Computed values

r²SCAN gives C$_{8}$MoNb$_{4}$Si$_{3}$ in P3m1, #156 a volume per atom of 12.6 Å3/atom.

r²SCAN+rVV10 predicts that MoTi2SnS8 in P3m1 has a volume per atom of 20.2 Å3/atom.

LDA predicts that MgTe$_{2}$ (magnesium ditelluride) in R$\bar{3}$m, #166 has a volume per atom of 32.3 Å3/atom. As measured, MgTe2 (Pa-3) has a volume of 28.89 Å³/atom (diffraction).

r²SCAN predicts that Ca2Cu2ZnO2S2 in I4/mmm (+1.5% biaxial strain in the (100) plane) has a volume per atom of 14.9 Å3/atom.

r²SCAN predicts that CsLi$_{2}$Cl$_{3}$ (cesium lithium chloride) in P$\bar{4}$m2, #115 has a volume per atom of 25.3 Å3/atom.

r²SCAN+D3(BJ) predicts that HfS$_{3}$Se$_{5}$Zr$_{3}$ in Cm, #8 has a volume per atom of 24.5 Å3/atom.

MACE-MPA-0 (machine-learned potential) gives La$_{6}$PSb$_{3}$Se$_{2}$ in C2/m, #12 a volume per atom of 31.5 Å3/atom.

r²SCAN gives ScGa6As7 in R3m a volume per atom of 23.5 Å3/atom.

PET-OMAD-S (machine-learned potential) gives KZrS$_{2}$ (potassium zirconium sulfide) in R$\bar{3}$m, #166 a volume per atom of 21.7 Å3/atom.

r²SCAN gives Cs$_{2}$CaMn$_{2}$Te$_{4}$ (cesium calcium manganese telluride) in C2/m, #12 ((010) biaxial strain, ε = +2.4%) a volume per atom of 38.6 Å3/atom.

r²SCAN+D3(BJ) gives Br$_{3}$Ge in R$\bar{3}$, #148 a volume per atom of 34.8 Å3/atom.

r²SCAN gives Sr$_{3}$FeNb$_{2}$O$_{9}$ (strontium iron niobium oxide) in P$\bar{3}$m1, #164 a volume per atom of 12.8 Å3/atom.